Calculated properties

With PW91, we obtain for the (110) facet of SnGe (No. 216) (H-terminated 11.0 Å slab) a computed band gap of 0.30 eV. Calculations on Cd2AsPSe6 (No. 146) with optB88-vdW yield an energy of mixing from CdPSe3 and CdAsSe3 in the R-3 structure of 3.741 meV/atom. Experimentally, GaSe (P-6m2) has an ionisation energy of 5.4 eV (ultraviolet photoemission in ultrahigh vacuum). With HSE06@PBE, we obtain for a nanosheet of γ-GaSe (3-layer-thick film) an ionization energy of 5.71 eV. Calculations on Al5PSb3As (No. 8) with DFT (PBEsol) yield a mean distance from As to its 4 nearest neighbours of 2.486 Å and a mean distance from Sb to its 4 nearest neighbours of 2.649 Å. Calculations on Zn incorporated on the Al sublattice (Zn_Al) (site 1 of 2) in InGaAlAs3 (No. 6) (1 in every 4 substituted) with DFT (PBEsol) yield a computed widest gap near the Fermi level of 0.385 eV and a computed gap between filled and empty levels of 0.000 eV. With DFT (PBE), we obtain for a sheet of ZrTiTe4 a lattice constant a of 3.884 Å, a lattice constant b of 6.746 Å, a mean distance to the nearest neighbour of 2.822 Å, a height between the outermost atoms of 3.576 Å and a mean distance from Te to its 3 nearest neighbours of 2.852 Å. With DFT (r2SCAN), we obtain for a neutral Hf vacancy (V_Hf) (site 2 of 2) in Hf2Ta3NbC6 (No. 6) (supercell of 24 atoms) a density of states within about 0.4 eV of the Fermi level of 0.243 states/eV per atom. Calculations on a nanosheet of BiSbTe3 (No. 160) (1 ML) with HSE06@PBE (remark: doubtful) yield an ionization energy of 5.30 eV. With DFT (PBEsol), we obtain for CoNiPt6Si8 (No. 8) a density of states within about 0.4 eV of the Fermi level of 0.257 states/eV per atom and an energy of mixing from NiPt3Si4 and CoPt3Si4 in the Pm structure of -1.519 meV/atom. Calculations on ScGaAl2O6 (R3) with DFT (PBEsol) yield a computed widest gap near the Fermi level of 4.689 eV and a computed gap between filled and empty levels of 4.689 eV. With HSE06@PBE, we obtain for Ba2ZrPbO6 (No. 225) a computed widest gap near the Fermi level of 4.040 eV and a computed gap between filled and empty levels of 4.040 eV. As measured, ZnS0.5Te0.5 (alloy) has a band gap of 2.36 eV. With DFT (LDA), we obtain for Zn2STe (No. 156) a computed band gap of 0.15 eV. Calculations on a (001) film of Co2CuAl (about 8 Å thick (on the ordered crystal's own axes), with In for the outermost Al) with LDA (VWN) yield a density of states within about 0.2 eV of the Fermi level of 1.093 states/eV per atom, a spin polarisation near the Fermi level of -51.94 % and a largest spin moment on one atom of 1.403 μB. Calculations on the (10-10) surface of wurtzite HgS (P63mc) (7.2 Å film) with r2SCAN+D4 (remark: doubtful: it includes the strain energy of another functional's geometry) yield a surface energy of 0.28 J/m². In the lab, Cd (phase not stated) shows a mean surface energy of 0.675 J/m² (563 to 573 K). With DFT (LDA), we obtain for the (001) surface of Cd (I4/mmm) (7.2 Å film) (remark: doubtful: it includes the strain energy of another functional's geometry) a surface energy of 1.07 J/m². Calculations on a neutral H interstitial (H_i) in Hf3Zr2N5 (No. 166) (30-site supercell, all Δμ = 0 relative to the elemental phases) with optB88-vdW (remark: doubtful: it includes the strain energy of another functional's geometry) yield a formation energy of 1.30 eV.